We ran BLYP on MgCd₄ZnSeS₅ (Pm) and found that its hole mass (harmonic mean over directions) is 0.408 m_e. We ran PBEsol0 on neutral interstitial Ti (Tiᵢ) in ordered Hf₀.₂₅Ti₀.₂₅Zr₀.₅O₂ (C222) (36-atom cell) and found that its calculated widest gap near the Fermi level is 4.057 eV and its calculated gap between filled and empty levels is 1.356 eV. We ran LDA on the (001) rocksalt germanium carbide surface (Fm3̄m) (6.5 Å film) (remark: doubtful: it includes the strain energy of another functional's geometry) and found that its surface energy is 1.1 J/m2. When the (111) antifluorite lithium sulfide surface (13.2 Å film) is calculated with HSE03, the ionization energy is 5.2 eV. We ran LDA on the (110) HfW₂CrN₂ surface (P4mm) (8.6 Å film) (remark: doubtful) and found that its density of states within about 0.2 eV of the Fermi level is 0.425 states/eV per atom. We ran PBE+D3 on substitutional O on the N site (O_{N}) in wurtzite boron nitride (1 in 18) (remark: doubtful: it includes the strain energy of another functional's geometry) and found that its substitution energy is 3.4 eV. We ran LDA on ordered Al₀.₇₅Ga₀.₂₅P₀.₅As₀.₅ (Fmm2) and found that its volume is 21 Å³/atom. We ran PBE+D3(BJ) on a neutral Sn-on-S antisite (site 1 of 3) in TaSn2S6 (P-3m1) (36-atom cell, from the pure elements) and found that its formation energy is 1.9 eV. When La₄Hf₂ZrO₁₂ (R3̄) is calculated with GGA-PBE (remark: doubtful: it includes the strain energy of another functional's geometry), the energy of mixing from La4Zr3O12 and La4Hf3O12 in the R-3 structure is 1.814 meV/atom. When a sheet of As (Cmce) (2 layers) is calculated with LDA, the cleavage energy is 0.5 J/m2. Experimentally, undoped SiO2 (amorphous, fused silica) has a band gap of 9.0 eV (298 K). When substitutional Ag on the Si site (Ag_{Si}) (site 2 of 3) in silica (C2) (1 in 8) is calculated with PBE0@PBE, the calculated widest gap near the Fermi level is 3.652 eV, the calculated gap between filled and empty levels is 1.528 eV, the net spin moment of the cell is 1 μB and the largest spin moment on one atom is 0.160 μB. In the lab, Ge (diamond type, Fd-3m) shows a density of 5.35 g/cm³. When R8 Ge (R-3) is calculated with GGA-PBE, the lattice constant a is 10.02 Å, the lattice constant c is 5.971 Å, the density is 5.577 g/cm³, the mean distance to the nearest neighbour is 2.513 Å and the shortest distance between two atoms other than H is 2.508 Å. When the (010) surface of LaLuO3 (P21/m) (5.6 Å film) is calculated with GGA-PBE, the ionization energy is 3.7 eV. In experiments on CuGaS2 (I-42d), the volume is 18.72 Å³/atom (diffraction). When chalcopyrite copper gallium sulfide (I4̄2d) is calculated with PET-MAD-S 1.6+D3(BJ) (machine-learned potential), the volume is 18 Å³/atom. We ran PBE+D3(BJ) on a neutral Ge vacancy (V_{Ge}) (site 2 of 2) in alpha-germanium nitride (28-atom cell) and found that its net spin moment of the cell is 4.001 μB and its largest spin moment on one atom is 0.646 μB. We ran r²SCAN on the (11-20) surface of Y2GaInN4 (R-3m) (5.0 Å film) and found that its surface energy is 2.0 J/m2. We ran LDA on the (112̄0) ordered Ga₀.₅Al₀.₅N surface (P3m1) (9.5 Å film) (remark: doubtful: it includes the strain energy of another functional's geometry) and found that its surface energy is 2.2 J/m2. We ran PBE+D3(BJ) on substitutional Ga on the Sn site (Ga_{Sn}) in alpha-tin monoxide (P4/nmm) (1 in 16) and found that its substitution energy is 0.6 eV. When a neutral Pt-on-Se antisite defect (Pt_{Se}) in a sheet of platinum diselenide (36-atom cell, Pt-rich) is calculated with PET-OMat-S (machine-learned potential), the formation energy is 1.6 eV. We ran GGA-PBEsol on a neutral As vacancy (V_{As}) in luzonite-type In₀.₂₅Ga₀.₇₅As (32-atom cell, from the pure elements) and found that its formation energy is 2.7 eV. We ran PET-OMAD-S (machine-learned potential) on the (110) surface of chalcopyrite CdSiAs2 (I-42d) (6.3 Å film) and found that its surface energy is 0.6 J/m2. We ran PBE+D3(BJ) on an isolated sheet of 3R-tantalum disulfide (5 layers) and found that its calculated band gap is 0.0 eV. When a neutral Ba vacancy (V_{Ba}) in NaCl-type barium sulfide (32-atom cell) is calculated with GGA-PBE, the mean outward shift of the defect site's first shell of neighbours is 0.167 Å and the largest shift of a host atom is 0.167 Å. When a neutral As vacancy (V_{As}) in NaCl-type aluminum arsenide (54-atom cell, Al-rich) is calculated with GGA-PBEsol, the formation energy is 0.7 eV. We ran GGA-PBE on a neutral Ti vacancy (V_{Ti}) in C54 titanium disilicide (Fddd) (36-atom cell) and found that its density of states within about 0.4 eV of the Fermi level is 0.426 states/eV per atom. We ran GGA-PBE on I substituting for S (next to 1 Pt and 2 Zr) in a sheet of ZrPtS2Se2 (8.33% I) and found that its net spin moment of the cell is 1 μB and its largest spin moment on one atom is 0.218 μB. We ran rev-vdW-DF2 on an isolated sheet of ordered GeS₀.₅Se₀.₅ (P2₁/m) (2 layers) and found that its cleavage energy is 0.5 J/m2. We ran r²SCAN on a neutral Ga vacancy (V_{Ga}) in ordered In₀.₂₅Ga₀.₂₅Al₀.₅N (I4̄) (40-atom cell) and found that its net spin moment of the cell is 3 μB and its largest spin moment on one atom is 0.475 μB. When Nb₂Cr₂CN (P2₁/m) is calculated with GGA-PBEsol, the volume is 11 Å³/atom. When a (100)-oriented slab of ordered GaP₀.₅As₀.₅ (about 8 Å thick ({11-20} on the underlying hexagonal axes)) is calculated with TPSS, the ionization energy is 5.4 eV. We ran GGA-PBE on a neutral As-on-P antisite (site 1 of 3) in a sheet of Si2AsP (36-atom cell) and found that its height between the outermost atoms is 4.937 Å, its mean outward shift of the defect site's first shell of neighbours is 0.025 Å and its largest shift of a host atom is 0.047 Å. We ran GGA-PBE on substitutional W on the Ta site (W_{Ta}) in half-Heusler TaRuSb (1 in 8) (remark: doubtful: it includes the strain energy of another functional's geometry) and found that its substitution energy is 1.9 eV.